formula & symmetry & case & functional & remark & ω_max(Γ) [cm^-1] & measured \\
\hline
ordered In0.625Ga0.375As & No. 160 & - & DFT-r2SCAN & without LO-TO splitting & 265 & - \\
Cs2NaInBr4 & No. 10 & - & DFT-PBEsol & without LO-TO splitting & 118 & - \\
WTiSiGe3 & Amm2 & - & DFT-PBEsol & without LO-TO splitting & 307 & - \\
Sc3Sb & No. 223 & - & PET-MAD-S 1.6 (machine-learned potential) & without LO-TO splitting & 301 & - \\
IrNi & No. 123 & - & PET-OMAD-S (machine-learned potential) & without LO-TO splitting & 246 & - \\
TiV2Ga3 & No. 65 & under uniaxial strain of +2.4% in the [010] direction & DFT-r2SCAN & without LO-TO splitting & 320 & - \\
PH2F3 & No. 63 & at a pressure of 1 GPa & HSE06+D3 & without LO-TO splitting & 2685 & - \\
Sc2YAl2N5 & No. 160 & biaxially strained by +3% in the (0001) plane & HISS & without LO-TO splitting & 730 & - \\
Hg2Mg4SeTe5 & P3m1 & -0.8% uniaxial strain along [11-20] & PET-OMat-S (machine-learned potential) & without LO-TO splitting & 285 & - \\
In2S3 & R-3c & -0.5% biaxial strain in the (10-10) plane & DFT-HSE06 & without LO-TO splitting & 346 & unstrained In2S3 (beta, I41/amd): highest zone-centre phonon = 368 cm⁻¹ (300 K, Raman) \\
K3Zn2F7 & I4/mmm & +0.8% biaxial strain in the (100) plane & DFT-r2SCAN & without LO-TO splitting & 437 & - \\
Sr3Sc2Cu2O5S2 & No. 139 & - & DFT-PBEsol & without LO-TO splitting & 735 & - \\
Fr2WOCl5 & No. 107 & biaxially strained by +3% in the (001) plane & PET-MAD-S 1.6 (machine-learned potential) & without LO-TO splitting & 972 & - \\
NiAs-type NbS & P63/mmc & -1.5% biaxial strain in the (10-10) plane & DFT (LDA) & without LO-TO splitting & 416 & - \\
Cu5Au & C2/m & on the lattice of Cu5In & DFT-PBEsol & without LO-TO splitting & 219 & - \\
Pt2AgAu & No. 10 & biaxially strained by +1% in the (001) plane & EAM (force field) & without LO-TO splitting & 186 & - \\
strontium indium oxide & No. 62 & - & DFT-PBEsol & without LO-TO splitting & 587 & - \\
WSSe & No. 160 & biaxially strained by +1% in the (0001) plane & GFN1-xTB (tight binding) & doubtful: it relaxed to a cell whose proportions differ from the given one's by over 8%; without LO-TO splitting & 414 & WSSe (Janus 2H-type monolayer, P3m1): highest zone-centre phonon = 420 cm⁻¹ (monolayer, 298 K, Raman) \\
Pb2SnSe2Te & P-3m1 & +3% biaxial strain in the (10-10) plane & DFT-r2SCAN & without LO-TO splitting & 136 & - \\
CaZnOSe & No. 186 & in the CaZnOS lattice & DFT-PBEsol & without LO-TO splitting & 628 & - \\
NaC & Immm & - & DFT-PBEsol & without LO-TO splitting & 1866 & NaC (I41/acd): highest zone-centre phonon = 1845 cm⁻¹ (powder, Raman) \\
Ba2LuO3Cl & No. 129 & - & DFT-r2SCAN & without LO-TO splitting & 583 & - \\
W4Ru & I4/m & - & DFT-PBEsol & without LO-TO splitting & 202 & - \\
TaNbWRu & P4mm & - & DFT-PBEsol & without LO-TO splitting & 242 & - \\
B3GaAlSb5 & No. 160 & - & PET-OMAD-S (machine-learned potential) & without LO-TO splitting & 567 & - \\
ordered MgSe0.4Te0.6 & No. 119 & - & MACE-MPA-0 (machine-learned potential) & without LO-TO splitting & 279 & - \\
Li2AlGaI8 & No. 5 & under uniaxial strain of -0.75% in the [001] direction & DFT-r2SCAN & without LO-TO splitting & 340 & - \\
MgCd2ZnSO3 & No. 6 & under uniaxial strain of +0.8% in the [010] direction & SevenNet-0 (machine-learned potential) & without LO-TO splitting & 486 & - \\
zinc orthosilicate-II & - & at a pressure of 9 GPa & r2SCAN+D3(BJ)-ATM & without LO-TO splitting & 979 & - \\
CuAl2-type CuIn2 & - & - & DFT-r2SCAN & without LO-TO splitting & 165 & - \\
ZnY4Se7 & No. 8 & - & DFT-PBEsol & without LO-TO splitting & 227 & - \\
CaCdSn2O6 & Imm2 & - & DFT-PBEsol & without LO-TO splitting & 710 & - \\